Simulation summary

With LDA, we obtain for Ruddlesden-Popper Sr$_2$HfO$_4$ (I4/mmm) (-1.6% biaxial strain parallel to (100)) a calculated energy band gap of 3.4 eV.
Calculations on an ultrathin sheet of GeTe (germanium monotelluride) with HSE06@PBE yield a calculated smallest direct gap of 1.024 eV.
With PBE, we obtain for CsCuI$_3$ (P6$_3$/mmc) (using the CsMnI$_3$ cell parameters) a magnetization M of 0.0 μ_B/atom.
Calculations on HgAu$_2$N (P4/mmm) with LDA yield a calculated energy band gap of 0.0 eV.
Calculations on YGaAl$_2$N$_4$ (C2/m) (using the YScAl$_2$N$_4$ cell parameters) with PBEsol yield a conduction-band effective mass of 0.36 m_0.
Calculations on Cu2AsCl (P3m1) with PBE yield a ρ$_{calc}$ of 5.111 g/cm3, an average distance from each atom to its closest neighbor of 2.308 Å, a lattice parameter along the a axis of 3.509 Å and a mean first-shell distance at the Cu site of 2.384 Å.
With r2SCAN, we obtain for AgCu2Sn (F-43m) an electronic DOS in a window of about ±0.2 eV centered on the Fermi energy of 0.220 states/eV per atom and an average band velocity magnitude at E$_F$ of 12.30 10⁵ m/s.
Calculations on LiNbO$_2$ (lithium niobite) (P6$_3$/mmc) (uniaxial strain ε = -1.2% along [0001]) with PBEsol yield an atomic volume of 9 Å3/atom. In the lab, unstrained LiNbO2 (P63/mmc) shows a volume of 9.66 Å³/atom (diffraction).
With PBE, we obtain for BaPbSn2O6 (I-42m) a conduction-band effective mass of 0.48 m_0.
With HSE06@PBE, we obtain for 3R-gallium(II) selenide (+1.6% biaxial strain parallel to (0001)) (remark: doubtful: the step to a band edge, which was taken from another method's bands, may not hold here) a calculated energy band gap of 0.9 eV. Experimentally, unstrained GaSe (R3m) has a band gap of 2.0 eV.
Calculations on rutile stannic oxide with PBE yield a bulk modulus K of 171 GPa. Measurements on it find a bulk modulus of 212.3 GPa (cassiterite (rutile structure), 298 K, adiabatic).
With CHGNet 0.3.0 (machine-learned potential), we obtain for 4H-carborundum (P6$_3$mc) (uniaxial strain ε = +2.4% along [1$\bar{1}$00]) a strain energy per atom of 3.056 meV/atom and a longitudinal stress in uniaxial tension (+) or compression (−) of 4.307 GPa.